Simulation summary

orthorhombic NaZnF3 (Pnma, No. 62), biaxially strained by +1.5% in the (001) plane by DFT (r2SCAN) -> volume 11.7 Å³ per atom; vs observed: unstrained NaZnF3 (Pnma): volume 11.72 Å³/atom (293 K, diffraction)
γ-TiH (P42/mmc), at 10 GPa by DFT (LDA) -> theoretical band gap 0.00 eV
orthorhombic CoPt2Ni (Pmmm, No. 47) by DFT (PBE) -> density of states within about 0.2 eV of the Fermi level 1.151 states/eV per atom, mean Fermi velocity 3.106 10⁵ m/s, spin polarisation near the Fermi level -59.81 %, largest spin moment on one atom 2.055 μB
KGaSSe (P-6m2) by rVV10 -> volume 29.1 Å³ per atom
CdHgPF (P-6m2) by PBE+D3(BJ) -> density of states within about 0.2 eV of the Fermi level 0.142 states/eV per atom
wurtzite AlSb, under biaxial strain of +1.5% in the (0001) plane, other dimensions fixed by DFT (PBEsol) -> theoretical smallest direct gap 0.777 eV; vs observed: AlSb (F-43m): smallest direct gap 2.22 eV (single crystal, 300 K, p-type, electroreflectance)
Ni2PClBr2, isolated sheet, uniaxial strain of +3% in the sheet plane, transverse to the shortest primitive vector, no Poisson relaxation by DFT (PBEsol) -> mean distance to the nearest neighbour 2.314 Å, height between the outermost atoms 5.135 Å, shortest distance from Br to its first shell of neighbours 2.375 Å, longest distance from Br to its first shell of neighbours 2.399 Å
cubic Hf6Ni7Ga16 (Fm-3m, No. 225) by DFT (PBE) -> lattice constant a 12.07 Å